First-principles data

Within DFT-r2SCAN, PdPtF6 (R-3) is found to have a formation enthalpy of -1.52 eV per atom.

Within DFT-PBE, pyrite-type NiS₂ (Pa3̄, no. 205) is found to have a formation enthalpy of -0.25 eV per atom. Experiment gives it a formation enthalpy of -125 kJ/mol.

The (131) surface of orthorhombic Ni₂RuZnGa₂ (Cmmm, no. 65) was studied in RPBE, where its H adsorption energy (RPBE) equals -0.49 eV, its ΔE_ads(CH₃) at the RPBE level equals 0.86 eV and its RPBE adsorption energy of H relative to that of CH₃ equals -1.35 eV.

Within DFT-r2SCAN, Si: silicon with 1 C and 2 In added, and 2 Si removed, structure 34afb0 is found to have an E − E_start of -1.81 eV.

The (001) surface of tetragonal CsPt₄P (P4/mmm, no. 123) was studied in DFT-r2SCAN, where its γ_surf equals 0.29 J m-2.

wurtzite BAs was studied in DFT-r2SCAN, where its crystal density equals 5.21 g/cm³, its formation energy with respect to competing phases equals 30 meV/atom and its cohesive energy per atom equals 4.62 eV per atom. In the lab, BAs (F-43m) shows a density of 5.22 g/cm³.

Within DFT-r2SCAN, Na2LiYH6 (P21/c) is found to have an average volume per atom of 13.3 A^3/atom.

tetragonal Cs₂PdF₄ (I4/mmm, no. 139) was studied in r²SCAN+rVV10, where its theoretical energy gap equals 2.62 eV.

Within DFT-r2SCAN, BaCa3Hf2O7(O2) (Pmc21) is found to have a surface energy weighted by Wulff facet area fractions of 0.81 J m-2, a dominant facet family's share of the equilibrium crystal shape (ECS) area of 48 %, a Wulff shape flatness of 1.57 and a formation energy at a particle size of 5 nm of -3.123 eV per atom.

The (101̄2) surface of α-Ti (P6₃/mmc, no. 194) was studied in DFT-r2SCAN, where its work function φ equals 3.51 eV. Experiment gives Ti (hcp, P63/mmc) a work function of 4.33 eV.

Within B3LYP-D3(BJ) saddle energies with OrbMol vibrations in transition-state theory and a hole-coating simulation, Ge(tBu)Cl2(NMe2), 200 °C is found to have a log10 of the exposure required to coat the hole, in Pa·s of 2.82 and a log10 of the fractional coverage of the slower surface of -1.70.

trigonal Cs₆PdAu₂ (P3̄1m, no. 162) was studied in r²SCAN+rVV10, where its formation enthalpy equals -0.06 eV per atom.

Within Golden-rule ionisation rates on PBE orbitals with energies corrected to HSE06, 8e15 cm⁻³ doped 4H-Al₃GaN₄ of thickness 10 µm is found to have a hole impact ionization threshold energy of 5.83 eV.

Within DFT-r2SCAN, CsCl-type LaS is found to have a formation enthalpy of -2.12 eV per atom. Experimentally, LaS (Fm-3m) has a formation enthalpy of -456 kJ/mol (298 K).

Cd5O2(OH)6 (R-3m) was studied in DFT-HSE06, where its theoretical energy gap equals 2.15 eV.

rhombohedral KNa₃FeH₆ (R3̄m, no. 166) was studied in DFT-r2SCAN, where its formation enthalpy equals -0.20 eV per atom.

Within DFT-r2SCAN, hexagonal GdNiAs (P6̄m2, no. 187) is found to have a net magnetization of 2.42 μB per atom.

Within r²SCAN+rVV10, tetragonal Al₄GeAs₂I₂ (I4̄m2, no. 119) is found to have a net magnetization of 0.00 μB per atom.

tetragonal ThGeSb (P4/nmm, no. 129) was studied in DFT-r2SCAN, where its net magnetization equals 0.00 μB per atom.

monoclinic CuTe₂I (P2₁/c, no. 14) was studied in DFT-HSE06, where its theoretical energy gap equals 1.46 eV. Experimentally, it has an optical gap of 1.2 eV (single crystal, 298 K, spectral reflectance).

Within r²SCAN+rVV10, rhombohedral GeNF (R3̄m, no. 166) is found to have an average volume per atom of 12.9 A^3/atom.

Within DFT-HSE06, hexagonal ordered Hg₀.₅Zn₀.₅O (P6₃/mmc, no. 194) is found to have a theoretical energy gap of 2.24 eV.

Within r²SCAN, against HSE06's band edges, P substituting for S (PS) in chalcopyrite AgAlS₂ is found to have a donor level below the CBM of 2.69 eV, an EA − EV of the dopant of 1.55 eV and an ionization energy of the deepest defect level, measured from the nearer band edge of 1.55 eV.

orthorhombic K₂ZnGe₂O₆ (C222₁, no. 20) was studied in DFT-r2SCAN, where its crystal density equals 3.78 g/cm³, its formation energy with respect to competing phases equals -18 meV/atom and its cohesive energy per atom equals 4.45 eV per atom.

monoclinic Tb₂Cu₇Ga₃ (P2/m, no. 10) was studied in DFT-r2SCAN, where its average volume per atom equals 15.2 A^3/atom.

monoclinic Nd₂PO₂Cl (P2₁/m, no. 11) was studied in DFT-HSE06 (remark: 4f levels left out), where its theoretical energy gap equals 0.21 eV.

The (001) surface of tetragonal LaNi₂Si₂ (I4/mmm, no. 139) (no spin) was studied in r²SCAN+rVV10, where its work function φ equals 1.88 eV.

Within HSE (25% exact exchange in Si, 33% in Ge), (Ga, Sn)-codoped Ge (N_Ga = 10^19.92 cm⁻³, N_Sn = 10^20 cm⁻³, T_growth = 900 °C) is found to have an acceptor transition level relative to the VBM of 0.00983 eV.

Within DFT-PBEsol, 20 µm of 2H-SiC, doped to 4e15 cm⁻³ is found to have a formation energy relative to the binaries of 0.6 meV/atom.

Within DFT-HSE06, tetragonal NaBaAs (P4/nmm, no. 129) is found to have a theoretical smallest valence-to-conduction band separation at the same k-point of 1.13 eV.

hexagonal Zr₂Ru₃Ir (P6₃/mmc, no. 194) was studied in DFT-r2SCAN, where its average volume per atom equals 16.4 A^3/atom.

The (001) surface of tetragonal TmZrSb (I4/mmm, no. 139) was studied in RPBE, where its N adsorption energy (RPBE) equals 0.23 eV.